Computed values

vdW-DF-C09 gives InHg2CuSe4 (I-4) (+1% biaxial strain in the (001) plane) a cell volume per atom of 27 Å³ per atom.

DFT-PBEsol predicts that Ru3Ti2Y (P4/mmm) has a cell volume per atom of 16 Å³ per atom.

DFT (LDA) gives nickel arsenic sulfide (Pmn2_1) a cell volume per atom of 15 Å³ per atom. Measurements on NiAsS (P213) find a volume of 15.28 Å³/atom (diffraction).

DFT-HSE06 gives wurtzite ZnO (P63mc) a cell volume per atom of 12 Å³ per atom. When it is measured, the volume is 11.90 Å³/atom (298 K, diffraction).